{"compound": "Ca5B3O9F", "space_group": "Cm", "method": "r²SCAN", "net magnetic moment μ [μ_B/atom]": 0.0}
{"compound": "YTlSe2", "space_group": "R-3m", "method": "r²SCAN+rVV10", "conduction-band density of states effective mass [m_0]": 3.46, "smallest principal value of the conduction-band effective mass tensor [m_0]": 0.57, "maximum directional electron effective mass [m_0]": 3.39, "energy of the next band above the CBM at the same k-point, relative to the CBM [eV]": 0.12, "m*_DOS,h [m_0]": 0.31, "hole effective mass in the lightest direction [m_0]": 0.17}
{"compound": "In4PdLa", "space_group": "Cmcm", "method": "r²SCAN", "enthalpy of formation [eV/atom]": -0.6}
{"compound": "LiMg4AlP4", "space_group": "C2/m", "method": "LAK", "enthalpy of formation [eV/atom]": -0.7}
{"compound": "SnLa3", "space_group": "Pm-3m", "method": "r²SCAN+rVV10", "net magnetic moment μ [μ_B/atom]": 0.2}
{"compound": "Tl2I3Br", "space_group": "P21/m", "method": "r²SCAN+rVV10", "volume [Å3/atom]": 38}
{"compound": "AlVB4", "space_group": "Immm", "method": "r²SCAN", "enthalpy of formation [eV/atom]": -0.4}
{"compound": "AlWSc2C2", "space_group": "P63/mmc", "method": "r²SCAN", "volume [Å3/atom]": 14}
{"compound": "Lu2CBr2", "space_group": "R-3m", "method": "r²SCAN", "clamped-ion permittivity ε∞ computed with the r2SCAN functional": 6.82}
{"compound": "GaAuZr", "space_group": "F-43m", "method": "r²SCAN", "net magnetic moment μ [μ_B/atom]": 0.0}
{"compound": "BaNa2H3Br", "space_group": "I4mm", "method": "r²SCAN", "net magnetic moment μ [μ_B/atom]": 0.0}
{"compound": "PON", "space_group": "I212121", "method": "HSE", "volume [Å3/atom]": 13}
{"compound": "Bi4La3Ba", "space_group": "Pm-3m", "method": "r²SCAN", "volume [Å3/atom]": 39}
{"compound": "bulk Janus 2H-molybdenum sulfoselenide", "method": "r²SCAN+D4", "smallest separation ΔE_min to the next band for near-edge hole states [eV]": 0.32, "hole effective mass in the lightest direction [m_0]": 0.77, "mh* along the heaviest direction [m_0]": 1.07, "splitting between the top two valence bands at the VBM [eV]": 0.78, "average in-plane me* [m_0]": 0.68}
{"compound": "BeLiSb", "space_group": "P63mc", "method": "HSE", "calculated smallest direct gap [eV]": 1.75}
{"compound": "TiP2Se2S4", "space_group": "Fdd2", "system": "gap: HSE06, wavelength: 589, thickness: 500", "method": "r²SCAN+rVV10 with independent particles and HSE06's gap", "variation of the optical absorption onset with polarisation [eV]": 0.01, "optical absorption coefficient α at 589 nm [per μm]": 0.00, "theoretical maximum solar cell efficiency for a film 500 nm thick [%]": 19.6, "high-frequency dielectric constant ε∞ in the independent-particle approximation": 6.56}
{"compound": "Ba2P", "space_group": "R-3m", "method": "optB86b-vdW", "enthalpy of formation [eV/atom]": -0.9}
{"compound": "CdAuLa", "space_group": "P-62m", "method": "r²SCAN+rVV10", "degree of current spin polarization (negative when minority-spin dominated) [%]": 0.0, "difference between the maximum and minimum plasma frequencies [eV]": 0.85}
{"compound": "RbCs3O2", "space_group": "R-3m", "method": "r²SCAN", "calculated smallest direct gap [eV]": 1.17}
{"compound": "PtHfSi", "space_group": "Pnma", "method": "r²SCAN", "volume [Å3/atom]": 16, "observed": "volume 15.91 Å³/atom (diffraction)"}
{"compound": "Be2ZnSe3", "space_group": "Imm2", "method": "HSE", "volume [Å3/atom]": 19}
{"compound": "Pb4SCl6", "space_group": "Imm2", "method": "DD-RSH-CAM with spin-orbit coupling", "calculated bandgap difference (lowest direct − fundamental, DD-RSH-CAM) [eV]": 0.05}
{"compound": "VKO2F2", "space_group": "P21", "system": "spin polarisation off", "method": "r²SCAN+rVV10", "mass density [g/cm^3]": 3.02, "cohesive energy per atom [eV/atom]": 5.10}
{"compound": "PbPt2", "space_group": "I-42d", "method": "r²SCAN+rVV10", "calculated band gap Eg [eV]": 0.0}